DFT results

At the r²SCAN level, Zn$_5$Se$_2$Te$_3$ (space group R3m, rhombohedral) shows a lattice parameter a of 4.203 Å, a lattice constant c of 51.37 Å, a crystallographic density D$_x$ of 5.500 g/cm³ and a mean NN distance of 2.539 Å.
Experimentally, CaSb2 (P21/m) has a = 4.741, b = 4.182, c = 9.073 Å (monoclinic CaSb2 type, powder XRD, on the paper's own axes). At the PBEsol level, calcium diantimonide (space group P2$_1$/m, monoclinic) shows a lattice parameter a of 4.592 Å, a b-axis lattice constant of 4.284 Å, a lattice constant c of 8.568 Å, a crystallographic density D$_x$ of 5.803 g/cm³, a mean NN distance of 3.105 Å and an average nearest-neighbor distance around Ca (CN = 10) of 3.314 Å.
As measured, unstrained LiO (P63/mmc) has a density of 2.26 g/cm³. According to r²SCAN, dilithium peroxide (space group C2/m, monoclinic) (-1.2% strain applied along the [010] axis) has a lattice parameter a of 5.645 Å, a b-axis lattice constant of 3.435 Å, a lattice constant c of 3.874 Å, a crystallographic density D$_x$ of 2.192 g/cm³, a mean NN distance of 1.726 Å and a smallest first-neighbour distance of oxygen of 1.515 Å.
According to r²SCAN, InAl$_2$P$_3$ (space group Imm2, orthorhombic) (at a pressure of 1 GPa) has a lattice parameter a of 3.948 Å, a b-axis lattice constant of 11.85 Å, a lattice constant c of 5.591 Å, a crystallographic density D$_x$ of 3.324 g/cm³, a mean NN distance of 2.383 Å and a smallest first-neighbour distance of aluminum of 2.352 Å.
According to r2SCAN+D3(BJ), InGa$_7$Se$_6$S$_2$ (space group P3m1, trigonal) (at a pressure of 2 GPa) has a lattice parameter a of 3.703 Å, a lattice constant c of 30.99 Å, a crystallographic density D$_x$ of 5.147 g/cm³, a mean NN distance of 2.427 Å, a smallest first-neighbour distance of gallium of 2.357 Å and a longest Ga–neighbour distance in the first coordination sphere of 2.582 Å.
According to r²SCAN, BeAl$_2$Te$_4$ (space group I$\bar{4}$, tetragonal) has a lattice parameter a of 5.883 Å, a lattice constant c of 11.81 Å, a crystallographic density D$_x$ of 4.659 g/cm³, a mean NN distance of 2.528 Å and an average nearest-neighbor distance around Te (CN = 3) of 2.586 Å.
As measured, TaAs (I41md) has a = 3.437, c = 11.646 Å (tetragonal NbAs-type, 300 K, powder XRD). At the r²SCAN level, TaAs (space group I41md) shows a lattice parameter a of 3.441 Å, a lattice constant c of 11.72 Å, a crystallographic density D$_x$ of 12.24 g/cm³ and a mean NN distance of 2.610 Å.
According to r²SCAN, YHfPt$_4$Ga$_2$ (space group P$\bar{6}$m2, hexagonal) has a lattice parameter a of 4.303 Å, a lattice constant c of 8.915 Å, a crystallographic density D$_x$ of 13.79 g/cm³ and a mean NN distance of 2.664 Å.
According to r²SCAN, PdNi2Al (space group P4/mmm) (-1% uniaxial strain along [001]) has a lattice parameter a of 3.635 Å, a lattice constant c of 3.685 Å, a crystallographic density D$_x$ of 8.551 g/cm³, a mean NN distance of 2.570 Å, a smallest first-neighbour distance of aluminum of 2.570 Å and a longest Al–neighbour distance in the first coordination sphere of 2.588 Å.
Experimentally, TiN (Fm-3m) has a = 4.238 Å (rocksalt) and a density of 5.4 g/cm³ (cubic (fcc)). According to r²SCAN, titanium(III) nitride has a lattice parameter a of 4.233 Å, a crystallographic density D$_x$ of 5.420 g/cm³, a mean NN distance of 2.116 Å, a smallest first-neighbour distance of titanium of 2.116 Å and a longest Ti–neighbour distance in the first coordination sphere of 2.116 Å.
Experiment gives CaO2 (I4/mmm) a density of 3.23 g/cm³. According to r²SCAN, CaO2 (space group Immm) has a lattice parameter a of 3.996 Å, a b-axis lattice constant of 4.177 Å, a lattice constant c of 4.564 Å, a crystallographic density D$_x$ of 3.142 g/cm³ and a mean NN distance of 1.794 Å.
According to r²SCAN, In$_4$Ga$_3$P$_3$As$_4$ (space group R3m, rhombohedral) (-1.5% strain applied along the [0001] axis) has a lattice parameter a of 4.137 Å, a lattice constant c of 69.89 Å, a crystallographic density D$_x$ of 5.103 g/cm³, a mean NN distance of 2.471 Å, a smallest first-neighbour distance of arsenic of 2.426 Å and a longest As–neighbour distance in the first coordination sphere of 2.623 Å.
When ScAgSe2 (orthorhombic, AgErSe2 type, P212121) is measured, the density is 5.33 g/cm³ (X-ray density). According to r²SCAN, ScAgSe$_2$ (space group P$\bar{4}$2$_1$m, tetragonal) has a lattice parameter a of 6.584 Å, a lattice constant c of 4.053 Å, a crystallographic density D$_x$ of 5.874 g/cm³ and a mean NN distance of 2.664 Å.
Experimentally, HfV2Ga4 (I4/mmm) has a = 6.432, c = 5.19 Å. At the r²SCAN level, HfV$_2$Ga$_4$ (space group I4/mmm, tetragonal) shows a lattice parameter a of 6.405 Å, a lattice constant c of 5.148 Å, a crystallographic density D$_x$ of 8.795 g/cm³ and a mean NN distance of 2.569 Å.
In experiments on Te4O9 (R-3), a = 9.32, c = 14.486 Å (single crystal, X-ray diffraction) and the density is 5.9 g/cm³ (single crystal). At the r2SCAN+D3(BJ) level, Te$_4$O$_9$ (space group R$\bar{3}$, rhombohedral) shows a lattice parameter a of 9.329 Å, a lattice constant c of 14.56 Å, a crystallographic density D$_x$ of 5.940 g/cm³, a mean NN distance of 1.905 Å and an average nearest-neighbor distance around Te (CN = 4) of 1.971 Å.
According to r²SCAN, TaNb$_5$As$_2$P$_4$ (space group Imm2, orthorhombic) ((001)-plane biaxial strain: -1%) has a lattice parameter a of 3.339 Å, a b-axis lattice constant of 3.342 Å, a lattice constant c of 35.03 Å, a crystallographic density D$_x$ of 7.811 g/cm³, a mean NN distance of 2.543 Å and a smallest first-neighbour distance of niobium of 2.527 Å.